wurtzite InP (P63mc) by HSE06@PBE -> calculated electronic band gap 1.32 eV; vs measured: InP (P63mc): band gap = 1.42 eV (nanostructure, 300 K, photoluminescence)
scandium indium tantalum oxide (ScInTa₂O₈) (P2, #3) by PBEsol -> calculated electronic band gap 3.58 eV
tin zirconium titanium sulfide (Sn₂ZrTiS₈) (P2/m, #10) by rev-vdW-DF2 -> calculated electronic band gap 0.00 eV
intermetallic LaCu₂In (Fm3̄m, #225), (110) surface, 4.8 Å film by r2SCAN -> calculated electronic band gap 0.00 eV
thorium cobalt arsenide (ThCo₂As₂), (100) slab, about 8 Å thick (on the ordered crystal's own axes), with Ru for the outermost Co by PBEsol -> calculated electronic band gap 0.00 eV
magnesium zinc cadmium telluride (Mg₃Zn₂CdTe₆) (P31m, #157) by GLLB-SC -> calculated electronic band gap 2.30 eV
rubidium lithium sulfide (RbLiS) (P4/nmm, #129), (100) surface, 13.1 Å film by HSE06@PBE -> calculated electronic band gap 3.21 eV
zirconium platinum silicide (ZrPtSi) (Pnma, #62), (001) surface, 18.8 Å film by rev-vdW-DF2 -> calculated electronic band gap 0.00 eV
platinum palladium selenide (PtPdSe₄) (P2₁/c, #14) by GLLB-SC -> calculated electronic band gap 0.72 eV
PtPd (I41/amd), (110) surface, 7.0 Å film by rev-vdW-DF2 -> calculated electronic band gap 0.00 eV
As3 Ga5 P2 (Imm2, #44) by GLLB-SC -> calculated electronic band gap 1.69 eV; vs measured: GaAs0.6P0.4 (alloy, F-43m): band gap = 1.91 eV (300 K)
InGaSe2 (P3m1), sheet, 3 layers by r²SCAN+D4 -> calculated electronic band gap 1.17 eV
silver(II) oxide (AgO) (P4₂/mmc, #131), (101) surface, 5.6 Å film by PBEsol -> calculated electronic band gap 0.00 eV; vs measured: bulk AgO (P21/c): band gap = 1.1 eV (upper end of a quoted experimental range)
Ge3 H1, 2D form, with Cl for the outermost H by PBE+D3(BJ) -> calculated electronic band gap 0.33 eV
scheelite-type CaZnF₄, (001) surface, 8.2 Å film by r2SCAN -> calculated electronic band gap 5.80 eV
Cd2 Mg4 S1 Se2 Te3 (Cm, #8) by HSE06@PBE -> calculated electronic band gap 1.88 eV